We ran r2SCAN+D4 on BiBr3 (Immm, orthorhombic) and found that its electron effective mass for density of states calculations is 1.43 m₀, its smallest vertical gap to the next band up among states near the conduction band edge is 2.01 eV, its smallest principal value of the conduction-band effective mass tensor is 0.06 m₀, its energy of the next band above the CBM at the same k-point, relative to the CBM is 2.19 eV, its hole density-of-states effective mass is 2.41 m₀ and its minimum VB1–VB2 splitting over states near the VBM is 0.37 eV.
When SbBr3 (P63/mmc) is calculated with r2SCAN+D4, the electron effective mass for density of states calculations is 5.10 m₀, the smallest vertical gap to the next band up among states near the conduction band edge is 0.00 eV, the smallest principal value of the conduction-band effective mass tensor is 0.36 m₀, the heaviest principal electron mass is 26.89 m₀, the energy of the next band above the CBM at the same k-point, relative to the CBM is 0.27 eV and the hole density-of-states effective mass is 3.13 m₀.
We ran r2SCAN meta-GGA on WMoTe4 (P-6m2, hexagonal) and found that its electron effective mass for density of states calculations is 1.94 m₀, its smallest principal value of the conduction-band effective mass tensor is 0.58 m₀, its heaviest principal electron mass is 0.60 m₀, its energy of the next band above the CBM at the same k-point, relative to the CBM is 0.63 eV, its hole density-of-states effective mass is 1.59 m₀ and its hole effective mass in the lightest direction is 0.55 m₀.
We ran r2SCAN+rVV10 on In3ICl2 (P21/m, monoclinic) and found that its electron effective mass for density of states calculations is 0.60 m₀, its smallest principal value of the conduction-band effective mass tensor is 0.30 m₀, its heaviest principal electron mass is 0.39 m₀, its energy of the next band above the CBM at the same k-point, relative to the CBM is 1.24 eV, its hole density-of-states effective mass is 0.68 m₀ and its hole effective mass in the lightest direction is 0.17 m₀.
We ran r2SCAN+rVV10 on SrIn2Se2 (R-3m, rhombohedral) and found that its electron effective mass for density of states calculations is 3.03 m₀, its smallest principal value of the conduction-band effective mass tensor is 0.42 m₀, its heaviest principal electron mass is 0.84 m₀, its energy of the next band above the CBM at the same k-point, relative to the CBM is 0.70 eV, its hole density-of-states effective mass is 0.46 m₀ and its hole effective mass in the lightest direction is 0.25 m₀.
We ran r2SCAN+D4 on BiSI (P4/mmm, tetragonal) and found that its electron effective mass for density of states calculations is 0.36 m₀, its smallest vertical gap to the next band up among states near the conduction band edge is 0.03 eV, its smallest principal value of the conduction-band effective mass tensor is 0.04 m₀, its heaviest principal electron mass is 0.37 m₀, its energy of the next band above the CBM at the same k-point, relative to the CBM is 0.06 eV and its hole density-of-states effective mass is 1.62 m₀.
When LiCaFeN2 (P21/c, monoclinic) is calculated with r2SCAN meta-GGA, the electron effective mass for density of states calculations is 2.22 m₀, the smallest principal value of the conduction-band effective mass tensor is 1.19 m₀, the heaviest principal electron mass is 1.91 m₀, the energy of the next band above the CBM at the same k-point, relative to the CBM is 0.00 eV, the hole density-of-states effective mass is 1.72 m₀ and the hole effective mass in the lightest direction is 1.15 m₀.
We ran r2SCAN+D4 on Ga4P3SCl (Pca21, orthorhombic) and found that its electron effective mass for density of states calculations is 3.63 m₀, its smallest vertical gap to the next band up among states near the conduction band edge is 0.00 eV, its smallest principal value of the conduction-band effective mass tensor is 0.55 m₀, its heaviest principal electron mass is 21.25 m₀, its energy of the next band above the CBM at the same k-point, relative to the CBM is 0.05 eV and its hole density-of-states effective mass is 1.06 m₀.
When MgCd2P2 (P-3m1, trigonal) is calculated with r2SCAN meta-GGA, the electron effective mass for density of states calculations is 0.81 m₀, the smallest principal value of the conduction-band effective mass tensor is 0.23 m₀, the heaviest principal electron mass is 0.23 m₀, the energy of the next band above the CBM at the same k-point, relative to the CBM is 1.62 eV, the hole density-of-states effective mass is 1.61 m₀ and the hole effective mass in the lightest direction is 0.29 m₀.
We ran r2SCAN meta-GGA on RbBi2F7 (Cmm2, orthorhombic) and found that its electron effective mass for density of states calculations is 0.89 m₀, its smallest principal value of the conduction-band effective mass tensor is 0.57 m₀, its heaviest principal electron mass is 1.16 m₀, its energy of the next band above the CBM at the same k-point, relative to the CBM is 1.66 eV, its hole density-of-states effective mass is 2.91 m₀ and its hole effective mass in the lightest direction is 1.11 m₀.
When chalcopyrite AgInSe2 (I-42d, tetragonal) is calculated with r2SCAN+rVV10, the electron effective mass for density of states calculations is 0.07 m₀, the smallest principal value of the conduction-band effective mass tensor is 0.06 m₀, the heaviest principal electron mass is 0.08 m₀, the energy of the next band above the CBM at the same k-point, relative to the CBM is 2.33 eV, the hole density-of-states effective mass is 0.62 m₀ and the hole effective mass in the lightest direction is 0.32 m₀.
We ran r2SCAN+rVV10 on Ag2Cd5In4Se12 (I-4, tetragonal) and found that its electron effective mass for density of states calculations is 0.10 m₀, its smallest principal value of the conduction-band effective mass tensor is 0.11 m₀, its heaviest principal electron mass is 0.12 m₀, its energy of the next band above the CBM at the same k-point, relative to the CBM is 1.54 eV, its hole density-of-states effective mass is 2.11 m₀ and its hole effective mass in the lightest direction is 0.73 m₀.
We ran r2SCAN meta-GGA on Cs2PdI2Cl4 (I4/mmm, tetragonal) and found that its electron effective mass for density of states calculations is 0.901 m₀, its smallest principal value of the conduction-band effective mass tensor is 0.089 m₀, its heaviest principal electron mass is 3.615 m₀, its energy of the next band above the CBM at the same k-point, relative to the CBM is 0.83 eV, its hole density-of-states effective mass is 5.292 m₀ and its hole effective mass in the lightest direction is 1.305 m₀.
We ran r2SCAN+rVV10 on Ge2SiH (P-1, triclinic) and found that its electron effective mass for density of states calculations is 0.68 m₀, its smallest principal value of the conduction-band effective mass tensor is 0.18 m₀, its heaviest principal electron mass is 4.63 m₀, its energy of the next band above the CBM at the same k-point, relative to the CBM is 0.06 eV, its hole density-of-states effective mass is 0.86 m₀ and its hole effective mass in the lightest direction is 0.31 m₀.
When Ac2GeI2 (R-3m, rhombohedral) is calculated with r2SCAN+rVV10, the electron effective mass for density of states calculations is 2.46 m₀, the smallest principal value of the conduction-band effective mass tensor is 0.32 m₀, the energy of the next band above the CBM at the same k-point, relative to the CBM is 2.26 eV, the hole density-of-states effective mass is 4.56 m₀, the hole effective mass in the lightest direction is 0.63 m₀ and the highest hole effective mass in any crystal direction is 21.08 m₀.
We ran r2SCAN+rVV10 on LiSrAs (Pnma) and found that its electron effective mass for density of states calculations is 0.653 m₀, its smallest principal value of the conduction-band effective mass tensor is 0.23 m₀, its heaviest principal electron mass is 1.316 m₀, its energy of the next band above the CBM at the same k-point, relative to the CBM is 0.48 eV, its hole density-of-states effective mass is 0.553 m₀ and its hole effective mass in the lightest direction is 0.274 m₀.
We ran r2SCAN meta-GGA on Cs2AgGeCl5 (Ima2, orthorhombic) and found that its electron effective mass for density of states calculations is 1.68 m₀, its smallest principal value of the conduction-band effective mass tensor is 0.48 m₀, its heaviest principal electron mass is 1.55 m₀, its energy of the next band above the CBM at the same k-point, relative to the CBM is 0.04 eV, its hole density-of-states effective mass is 6.78 m₀ and its hole effective mass in the lightest direction is 1.26 m₀.
When CdAs (Pbca, orthorhombic) is calculated with r2SCAN+rVV10, the electron effective mass for density of states calculations is 0.89 m₀, the smallest principal value of the conduction-band effective mass tensor is 0.20 m₀, the heaviest principal electron mass is 0.29 m₀, the energy of the next band above the CBM at the same k-point, relative to the CBM is 0.77 eV, the hole density-of-states effective mass is 0.77 m₀ and the hole effective mass in the lightest direction is 0.21 m₀.
When CaSb2S3I2 (C2/m, monoclinic) is calculated with r2SCAN+rVV10, the electron effective mass for density of states calculations is 1.14 m₀, the smallest principal value of the conduction-band effective mass tensor is 0.16 m₀, the heaviest principal electron mass is 23.08 m₀, the energy of the next band above the CBM at the same k-point, relative to the CBM is 0.55 eV, the hole density-of-states effective mass is 5.36 m₀ and the hole effective mass in the lightest direction is 1.23 m₀.
We ran r2SCAN meta-GGA on CaSnS2 (I41/amd, tetragonal) and found that its electron effective mass for density of states calculations is 0.81 m₀, its smallest principal value of the conduction-band effective mass tensor is 0.17 m₀, its heaviest principal electron mass is 1.20 m₀, its energy of the next band above the CBM at the same k-point, relative to the CBM is 0.00 eV, its hole density-of-states effective mass is 1.09 m₀ and its hole effective mass in the lightest direction is 0.10 m₀.
When LiBO2 (I-42d) is calculated with r2SCAN meta-GGA, the electron effective mass for density of states calculations is 0.54 m₀, the smallest principal value of the conduction-band effective mass tensor is 0.47 m₀, the heaviest principal electron mass is 0.58 m₀, the energy of the next band above the CBM at the same k-point, relative to the CBM is 0.97 eV, the hole density-of-states effective mass is 4.65 m₀ and the hole effective mass in the lightest direction is 1.62 m₀.
When beta-InSe is calculated with r2SCAN+rVV10, the electron effective mass for density of states calculations is 0.12 m₀, the smallest principal value of the conduction-band effective mass tensor is 0.10 m₀, the heaviest principal electron mass is 0.15 m₀, the energy of the next band above the CBM at the same k-point, relative to the CBM is 1.17 eV, the hole density-of-states effective mass is 0.71 m₀ and the hole effective mass in the lightest direction is 0.12 m₀. Measurements on InSe (3-layer polytype, R3m) find a hole mass of 0.73 m_e (in the basal plane, photoluminescence of acceptor levels). Measurements on InSe (phase not stated) find an electron mass of 0.143 m_e.
When NaGe3P3 (Pmc21, orthorhombic) is calculated with r2SCAN meta-GGA, the electron effective mass for density of states calculations is 0.40 m₀, the smallest principal value of the conduction-band effective mass tensor is 0.34 m₀, the heaviest principal electron mass is 0.50 m₀, the energy of the next band above the CBM at the same k-point, relative to the CBM is 0.84 eV, the hole density-of-states effective mass is 2.14 m₀ and the hole effective mass in the lightest direction is 0.58 m₀.
We ran r2SCAN meta-GGA on cubic spinel Zn2GeO4 and found that its electron effective mass for density of states calculations is 0.26 m₀, its smallest principal value of the conduction-band effective mass tensor is 0.27 m₀, its heaviest principal electron mass is 0.27 m₀, its energy of the next band above the CBM at the same k-point, relative to the CBM is 1.92 eV, its hole density-of-states effective mass is 5.10 m₀ and its hole effective mass in the lightest direction is 2.31 m₀.
We ran r2SCAN meta-GGA on MgIn2S4 (I-4, tetragonal) and found that its electron effective mass for density of states calculations is 0.28 m₀, its smallest principal value of the conduction-band effective mass tensor is 0.28 m₀, its heaviest principal electron mass is 0.30 m₀, its energy of the next band above the CBM at the same k-point, relative to the CBM is 1.42 eV, its hole density-of-states effective mass is 4.76 m₀ and its hole effective mass in the lightest direction is 1.49 m₀.
We ran r2SCAN+rVV10 on chalcopyrite LiInTe2 (I-42d) and found that its electron effective mass for density of states calculations is 0.26 m₀, its smallest principal value of the conduction-band effective mass tensor is 0.26 m₀, its heaviest principal electron mass is 0.32 m₀, its energy of the next band above the CBM at the same k-point, relative to the CBM is 0.74 eV, its hole density-of-states effective mass is 0.83 m₀ and its hole effective mass in the lightest direction is 0.65 m₀.
We ran r2SCAN meta-GGA on AgNbO3 (R3c, rhombohedral) and found that its electron effective mass for density of states calculations is 5.78 m₀, its smallest principal value of the conduction-band effective mass tensor is 0.97 m₀, its heaviest principal electron mass is 1.57 m₀, its energy of the next band above the CBM at the same k-point, relative to the CBM is 0.00 eV, its hole density-of-states effective mass is 8.51 m₀ and its hole effective mass in the lightest direction is 2.37 m₀.
We ran r2SCAN+rVV10 on TlYSe2 (R3m, rhombohedral) and found that its electron effective mass for density of states calculations is 1.40 m₀, its smallest principal value of the conduction-band effective mass tensor is 0.60 m₀, its heaviest principal electron mass is 0.60 m₀, its energy of the next band above the CBM at the same k-point, relative to the CBM is 0.78 eV, its hole density-of-states effective mass is 0.34 m₀ and its hole effective mass in the lightest direction is 0.18 m₀.
When Zn2Si2As3P (Fmm2) is calculated with r2SCAN+D4, the electron effective mass for density of states calculations is 0.23 m₀, the smallest vertical gap to the next band up among states near the conduction band edge is 0.77 eV, the smallest principal value of the conduction-band effective mass tensor is 0.14 m₀, the heaviest principal electron mass is 0.26 m₀, the energy of the next band above the CBM at the same k-point, relative to the CBM is 0.88 eV and the hole density-of-states effective mass is 0.65 m₀.
When CaInBr3 (Cmcm, orthorhombic) is calculated with r2SCAN+rVV10, the electron effective mass for density of states calculations is 0.50 m₀, the smallest principal value of the conduction-band effective mass tensor is 0.45 m₀, the heaviest principal electron mass is 0.62 m₀, the energy of the next band above the CBM at the same k-point, relative to the CBM is 0.92 eV, the hole density-of-states effective mass is 1.58 m₀ and the hole effective mass in the lightest direction is 1.16 m₀.
When K2Te2 (P-62m, hexagonal) is calculated with r2SCAN+rVV10, the electron effective mass for density of states calculations is 1.19 m₀, the smallest principal value of the conduction-band effective mass tensor is 0.09 m₀, the heaviest principal electron mass is 6.59 m₀, the energy of the next band above the CBM at the same k-point, relative to the CBM is 0.13 eV, the hole density-of-states effective mass is 2.10 m₀ and the hole effective mass in the lightest direction is 0.63 m₀.
We ran r2SCAN+rVV10 on Pb3SnSe3I2 (P3m1) and found that its electron effective mass for density of states calculations is 0.33 m₀, its smallest principal value of the conduction-band effective mass tensor is 0.30 m₀, its heaviest principal electron mass is 0.62 m₀, its energy of the next band above the CBM at the same k-point, relative to the CBM is 0.90 eV, its hole density-of-states effective mass is 0.25 m₀ and its hole effective mass in the lightest direction is 0.19 m₀.